First-principles data

compound & space group & case & observed & theory & result \\
\hline
layered α-lithium aluminum oxide & - & temperature: 300 & LiAlO2 (P41212): thermal conductivity 13.5 W/(m K) (300 K, experimental value quoted from Ortiz et al.) & Boltzmann equation in r2SCAN & avg. lattice thermal conductivity (LTC) at 300 K with the r2SCAN meta-GGA 23.9 W/(m·K); smallest eigenvalue of the κ$_L$ tensor at 300 K (r2SCAN-BTE) 10.85 W/(m·K); anisotropy factor κ$_{lat}$(max)/κ$_{lat}$(min) at T = 300 K from the BTE with the r2SCAN meta-GGA 2.80; r2SCAN BTE mode-averaged phonon linewidth normalized by frequency at 300 K 1.41 %; r2SCAN BTE coherent share of κ$_{lat}$ at 300 K 1.69 % \\
monoclinic indium antimonate & P2$_1$/c & - & - & r2SCAN & G-modulus 91 GPa; Young's modulus (Y) 235 GPa \\